Calculations on NaCl-type thorium mononitride with r²SCAN+SOC yield a volume of 17.2 Å³ per atom. In the lab, ThN (Fm-3m) shows a volume of 17.01 Å³/atom (diffraction).